Simulation summary

PET-OMAD-S (machine-learned potential) run on In2Al5P6As (R3m), -0.75% biaxial strain in the (11-20) plane finished: atomic volume = 21.9 Å^3/atom
r2SCAN run on WRh2Al (P4/mmm), +1% biaxial strain in the (100) plane finished: atomic volume = 14.1 Å^3/atom
r2SCAN run on TlF (Fm-3m) finished: atomic volume = 21.5 Å^3/atom [expt.: TlF (Pma2): volume = 20.52 Å³/atom (diffraction)]
MACE-MPA-0 (machine-learned potential) run on phi-AgIn2 (I4/mcm) finished: atomic volume = 23.3 Å^3/atom [expt.: volume = 22.17 Å³/atom (diffraction)]
LDA run on Pt2FeCo (Imm2) finished: atomic volume = 12.9 Å^3/atom
SCAN+rVV10 run on PbRu2S6 (P-31m), at 6 GPa finished: atomic volume = 17.6 Å^3/atom
PET-OMat-S (machine-learned potential) run on Pt4S (P-421c) finished: atomic volume = 15.6 Å^3/atom
PBEsol run on La4ZnCd2HgSi4 (C2), at 4.5 GPa finished: atomic volume = 22.4 Å^3/atom
r2SCAN run on TaNb6 (I4/mmm), +2.4% biaxial strain in the (001) plane finished: atomic volume = 18.4 Å^3/atom
PBEsol run on Mn3Fe3PdNi (Cmme) finished: atomic volume = 11.9 Å^3/atom
LDA run on CmPt2 (Fd-3m) finished: atomic volume = 18.1 Å^3/atom
PET-OMAD-S (machine-learned potential) run on MgHg2STe2 (Cm), at 1 GPa finished: atomic volume = 29.9 Å^3/atom
r2SCAN run on Y3TaCo8 (R3m) (remark: doubtful) finished: atomic volume = 14.6 Å^3/atom
PBEsol run on LaFeCN (P4/nmm), at 5 GPa finished: atomic volume = 11.6 Å^3/atom
PBEsol run on Zr3Bi2Sb (Cmcm), -1.5% uniaxial strain along [010] finished: atomic volume = 23.7 Å^3/atom
PBEsol run on MoWSb3 (Cm), at 4 GPa finished: atomic volume = 20.1 Å^3/atom